| crystal | space group | case | method | remark | result | experiment |
|---|---|---|---|---|---|---|
| 4H-SnS<sub>2</sub> | - | atomically thin sheet, 1 ML | PBEsol+D3 | - | calculated energy band gap 1.4 eV | bulk SnS2 (4-layer polytype, P63mc): band gap = 2.22 eV (optical absorption) |
| GeSb2Te4 | R-3m | Si substituting for Sb, 1 in 8 | PBEsol | - | substitutional energy 0.3 eV | - |
| orthorhombic Zn<sub>2</sub>NCl | Pna2<sub>1</sub> | (100) surface plane, thickness t = 9.1 Å | PBEsol | - | electron affinity χ 3.9 eV | - |
| Sc3InN4 | Pmmm | Ga substituting for In, 1 in 4 | r2SCAN | doubtful: it includes the strain energy of another functional's geometry | substitutional energy -0.3 eV | - |
| Sc5AlN6 | P31m | - | PBE | - | calculated energy band gap 0.8 eV | - |
| D0a Cu<sub>3</sub>Al | - | (100) surface plane, thickness t = 6.4 Å | PBE | - | specific surface energy 1.3 J/m^2 | - |
| triclinic CsK<sub>3</sub>Tl<sub>4</sub>O<sub>4</sub> | P1 | - | PBEsol | - | compression modulus 21 GPa | - |
| monoclinic LiCoF<sub>4</sub> | P2<sub>1</sub>/c | (010) surface plane, thickness t = 7.2 Å | WC | not the ground state | ionization energy 7.4 eV | - |
| cubic InN | - | (110) surface plane, thickness t = 8.8 Å | PBEsol | - | ionization energy 5.2 eV | - |
| β-Ag<sub>2</sub>Te | - | (001) surface plane, thickness t = 11.4 Å | PBE+D4 | doubtful: it includes the strain energy of another functional's geometry | specific surface energy 0.8 J/m^2 | - |
| α-SnO | P4/nmm | sheet, 4 layers | PBE+D3(BJ) | - | energy of cleavage 0.6 J/m^2 | - |
| monoclinic RuIr | C2/m | (100) surface plane, thickness t = 8.8 Å | revPBE | doubtful: it includes the strain energy of another functional's geometry | specific surface energy 2.3 J/m^2 | - |
| tetragonal SrPd<sub>2</sub>PAs | P4mm | - | PBE | - | elastic stiffness constant C<sub>33</sub> 102.2 GPa; elastic stiffness constant C<sub>44</sub> 26.48 GPa | - |
| trigonal Hf<sub>4</sub>ZrTi<sub>3</sub>S<sub>16</sub> | P-3m1 | - | PBE+D3(BJ) | doubtful: the cell and its end members may not have kept one structure | excess enthalpy over a mechanical mixture of P-3m1 HfZrS<sub>4</sub> and P-3m1 HfTiS<sub>4</sub> 1.759 meV atom⁻¹ | - |
| Ba2Sr2MoRuO8 | Amm2 | neutral Ba vacancy (site 1 of 2), 28-atom cell | r2SCAN | - | calculated occupied-unoccupied gap 0.030 eV | - |
| BaAl4 | I4/mmm | neutral Al vacancy (4-fold site), under +1.5% of biaxial strain in the (001) plane, 25-atom cell, Al-rich | LDA | - | formation energy E<sub>f</sub> 1.3 eV | - |
| hexagonal Si<sub>2</sub>CGe | P6<sub>3</sub>mc | neutral germanium-on-carbon antisite (GeC), supercell size: 32 atoms | PBEsol | doubtful | DOS near E<sub>F</sub> (about ±0.4 eV) 0.197 states/eV per atom | - |
| Na3Ag5Se4 | P-43m | - | PBEsol | doubtful: it includes the strain energy of another functional's geometry | excess enthalpy over a mechanical mixture of Fm-3m Na<sub>2</sub>Se and Fm-3m Ag<sub>2</sub>Se -4.755 meV atom⁻¹ | - |
| tetragonal Zr<sub>3</sub>CN<sub>2</sub> | I4/mmm | (001) surface plane, thickness t = 6.9 Å | PBEsol | - | specific surface energy 1.4 J/m^2 | - |
| monoclinic KCrAs<sub>2</sub>S<sub>7</sub> | C2 | - | r2SCAN | - | maximum site-projected spin moment 2.884 Bohr magnetons | - |
| Zn2C | P42/mnm | - | PET-MAD-S 1.6 (machine-learned potential) | - | isotropic shear modulus μ (Hill approximation) 69.24 GPa; Young's modulus (Voigt–Reuss–Hill average) 176.8 GPa; elastic stiffness constant C<sub>11</sub> 169.7 GPa; elastic stiffness constant C<sub>12</sub> 130.4 GPa; elastic stiffness constant C<sub>13</sub> 77.37 GPa; elastic stiffness constant C<sub>33</sub> 282.4 GPa | - |
| orthorhombic TaV | Cmmm | - | PET-OMAD-S (machine-learned potential) | - | average volume per atom 15 Å³/atom | - |
| rhombohedral Mn<sub>3</sub>CuN | R-3m | - | r2SCAN | not the ground state | DOS near E<sub>F</sub> (about ±0.4 eV) 0.450 states/eV per atom; degree of spin polarisation around E<sub>F</sub> 5.79 %; maximum site-projected spin moment 3.246 Bohr magnetons | Mn3CuN (tetragonal, P4/mmm): ordered moment = 1.12 μB (for Mn, Mn III site, approximate) |
| trigonal Ga<sub>2</sub>AlPSb<sub>2</sub> | P3m1 | aluminum-site lead (PbAl), 1 in every 4 substituted | PBE | - | DOS near E<sub>F</sub> (about ±0.4 eV) 0.120 states/eV per atom | - |
| monoclinic ordered InTe<sub>0.5</sub>Se<sub>0.5</sub> | Cm | atomically thin sheet, 1 ML | r2SCAN+D3(BJ) | - | calculated energy band gap 1.9 eV | - |
| trigonal ZrSiC<sub>2</sub> | P3m1 | neutral vacancy on the carbon sublattice (VC) (next to 1 Si and 3 Zr), 32-atom supercell, referenced to the pure elements | PBE | - | formation energy E<sub>f</sub> 1.1 eV | - |
| monoclinic Mg<sub>2</sub>ZnSi<sub>3</sub>N<sub>6</sub> | Cm | (010) surface plane, thickness t = 4.6 Å | HSE06@PBE | - | ionization energy 6.0 eV | - |
| InGaSSe | - | atomically thin sheet | HSE06 | doubtful | electron affinity χ 4.0 eV | - |
| L12 FeNi3 | Pm-3m | - | r2SCAN | - | magnetic moment 1.3 Bohr magnetons per atom | saturation moment per atom = 1.2 μB (Cu3Au type, 0 K, ordered state) |
| hexagonal SrPd<sub>5</sub> | P6/mmm | - | r2SCAN | - | unit-cell parameter a 5.420 angstrom; c lattice constant 4.393 angstrom | a = 5.383, c = 4.392 Å (diffraction) |
| fcc Li | - | (110) surface plane, thickness t = 9.2 Å | PBE | - | DOS near E<sub>F</sub> (about ±0.2 eV) 0.574 states/eV per atom | - |
| trigonal ordered In<sub>0.5</sub>Ga<sub>0.5</sub>Se | P3m1 | atomically thin sheet, 2-layer slab | rev-vdW-DF2 | doubtful | electron affinity χ 5.0 eV | - |